rhombohedral CdSnSb2 (#160), (0001) in-plane biaxial strain of -3% / DFT (PBEsol) / volume 33.2 Å³/atom
hexagonal Zn2SeS (#186), P3m1 atomic arrangement with 50% mixed pairs / MACE-MPA-0 (machine-learned potential) / energy relative to the P3m1 order with 25% unlike pairs -2.692 meV/atom
triclinic Li3InAs2Mo2O14 (#2) / MACE-MPA-0 (machine-learned potential) (remark: without LO-TO splitting) / highest zone-center phonon frequency 899 cm-1
hexagonal molybdenum phosphide (#194), +3% strain along the [1-100] axis, no transverse cell relaxation / DFT (r2SCAN) (remark: doubtful) / density of states at the Fermi level 0.464 states/eV per atom
orthorhombic YAl2N3 (#71) / DFT (PBE) / hole mass (harmonic mean over directions) 0.404 m_e
monoclinic Mo3ReS6Se2 (#8), (100) in-plane biaxial strain of -2.25% / DFT-LDA / density of states within about 0.4 eV of the Fermi level 0.215 states/eV per atom
LaAgTi2O6 (P4/mmm), +3.6% biaxial strain in the (001) plane / DFT (PBEsol) / mean electron effective mass 0.65 m_e
orthorhombic MgNi2P (#62), ε_[001] = -0.5%, uniaxial / DFT (PBEsol) / lattice constant a 6.396 Å / lattice constant b 6.285 Å / lattice constant c 4.946 Å / density 5.769 g/cm³ / mean distance to the nearest neighbour 2.318 Å / shortest distance from Ni to its first shell of neighbours 2.226 Å; vs measured: MgNi2P (Pnma): a = 6.477, b = 6.364, c = 5.001 Å (Guinier X-ray powder diffraction, on the paper's own axes)
orthorhombic AgCu5Sb2 (#38), (001) in-plane biaxial strain of -1% / DFT (PBE) / density of states within about 0.2 eV of the Fermi level 0.251 states/eV per atom / energy relative to the unstrained cell 1.006 meV/atom / mean in-plane stress, positive in tension -0.983 GPa
orthorhombic Fe7Co (#47) / DFT (PBE) (remark: doubtful) / formation energy 0.09 eV/atom
cubic MnIn2O4 (#227), (001) in-plane biaxial strain of +1.5% / DFT (PBE) / net magnetic moment 0.00 μB/atom
monoclinic NbMo3S3Se2Te3 (#6), ε_[100] = +2.25%, uniaxial / PBE+D3(BJ) (remark: doubtful) / density of states within about 0.4 eV of the Fermi level 0.280 states/eV per atom